DFT-LDA gives the Sb(Te) (q = 0) defect in rhombohedral Sb₃Te₂ (space group No. 166) (simulation box of 65 atoms) a N(E) within ~0.4 eV of E_F of 0.530 states/eV per atom.
DFT (PBEsol) predicts that the V(Ru) (q = 0) defect in tetragonal Zn₄Cu₃Ru (space group No. 123) (relative to the pure elements, supercell of 32 atoms) has an E_f of 0.51 eV.
MS-B86bl gives tetragonal ordered RuPdSb₀.₅As₀.₅ (space group No. 115) a mean atomic volume of 17.0 Å^3/atom.
HISS+SOC gives monoclinic MgK₂GeS₄ (space group No. 5) (remark: doubtful) a hole effective mass (harmonic mean over directions) of 1.059 m0.
r2SCAN meta-GGA gives the (110) surface of Ti2NiAu (space group P4mm) (11.1 Å film) a surface energy σ of 1.67 J m-2.
DFT (PBEsol) gives La2Ni3AlGe4 (space group P-4m2) a N(E) within ~0.4 eV of E_F of 0.409 states/eV per atom, a Hill shear modulus of 53.95 GPa, a Young's modulus (Voigt–Reuss–Hill average) of 140.2 GPa, a C11 of 193.3 GPa, a C12 of 60.50 GPa and a C13 of 92.38 GPa.
HSE06 hybrid DFT predicts that orthorhombic ZnSr₂PAs(100) surface (space group No. 36) (t_film = 8.4 Å) (remark: doubtful: it includes the strain energy of another functional's geometry) has a surface energy σ of 0.90 J m-2.
DFT (PBEsol) gives rhombohedral AlCu₂PtSc₄ (space group No. 166) a calculated band gap of 0.00 eV.
DFT (PBEsol) gives a slab model of the (100) surface of CuLi₅O₄ (~10 Å thick, indexed on the ordered crystal's axes, outermost Li replaced by Na) a calculated E_g^dir of 1.095 eV.
r2SCAN meta-GGA gives orthorhombic In₂Rh₃Mg (space group No. 65) a unit cell dimension a of 4.489 Å, a lattice parameter b of 13.46 Å, a unit-cell parameter c of 6.323 Å, a volumetric mass density of 9.783 g/cm3, an average distance from each atom to its closest neighbor of 2.728 Å and a shortest interatomic distance d_min of 2.713 Å.
r2SCAN+D3(BJ) predicts that the V(Sc) (q = 0) defect in orthorhombic ScY₃O₆ (space group No. 36) (simulation box of 40 atoms) has a net μ_spin per cell of 3 μB and a maximum local spin moment of 0.739 μB.
HSE06 hybrid DFT gives a neutral In vacancy (site 3 of 6) in In3PAs2 (space group P3m1) (48-atom cell) a calculated ε(lowest unoccupied) − ε(highest occupied) of 0.000 eV and a maximum local spin moment of 0.115 μB.
SevenNet-0 (machine-learned potential) predicts that monoclinic Ti₄HfSc₃N₈ (space group No. 12) has a mean atomic volume of 10.6 Å^3/atom.
HSE06 hybrid DFT predicts that Sb substituting for Sn in K2TaSnO6 (space group Fm-3m) (1 in 4) has a substitutional energy of -1.93 eV.
r2SCAN meta-GGA predicts that tetragonal InZn₄Pt₃La₂ (space group No. 115) has a N(E) within ~0.4 eV of E_F of 0.527 states/eV per atom.
r2SCAN meta-GGA predicts that monoclinic Pd₆IrCo₅ (space group No. 8) (near configuration) has a closest separation of the Ir atom pair of 2.563 Å.
HSE06 hybrid DFT gives Rh substituting for Cd in stannite Cu2CdGeSe4 (space group I-42m) (1 in 5) (remark: doubtful: a hybrid seldom loses a moment, so this one has probably kept a false state from its start) a calculated largest E_g near the Fermi energy of 0.525 eV, a calculated ε(lowest unoccupied) − ε(highest occupied) of 0.000 eV, a net μ_spin per cell of 0.000 μB and a maximum local spin moment of 0.000 μB. Experimentally, undoped Cu2CdGeSe4 (tetragonal stannite, I-42m) has a band gap of 1.2 eV (single crystal, 300 K, optical absorption).
r2SCAN meta-GGA predicts that trigonal AlYSi₂(10-11) surface (space group No. 164) (t_film = 13.5 Å) has an average distance from each atom to its closest neighbor of 2.562 Å, a distance between the top and bottom atomic planes of the slab of 12.89 Å and a shortest interatomic distance d_min of 2.370 Å.
r2SCAN+rVV10 gives the (100) surface of NbRuNiAl (space group I-4m2) (8.0 Å film) an electron work function of 4.44 eV.
r2SCAN meta-GGA predicts that the Sn(Ge) (q = 0) defect (site 8 of 9) in triclinic ordered Sn₀.₄₃₇₅Ge₀.₅₆₂₅ (space group No. 1) (32-site supercell, μ_Sn at the Sn-rich limit) has an E_f of -0.01 eV.
r2SCAN meta-GGA gives orthorhombic PdTi₅(100) surface (space group No. 65) (t_film = 6.6 Å) a surface energy σ of 1.95 J m-2.
DFT-LDA predicts that orthorhombic NaCNS(110) surface (space group No. 62) (t_film = 9.6 Å) (remark: doubtful: it includes the strain energy of another functional's geometry) has a surface energy σ of 0.33 J m-2.
WC gives the Na(Ta) defect in tetragonal CoTa₂ (space group No. 140) (on 1 of 16 sublattice sites) (remark: doubtful: it includes the strain energy of another functional's geometry) a substitutional energy of 3.89 eV.
DFT-LDA predicts that the (001) surface of ScPd4As2 (space group P42/mnm) (6.0 Å film) (remark: doubtful: it includes the strain energy of another functional's geometry) has a surface energy σ of 1.54 J m-2.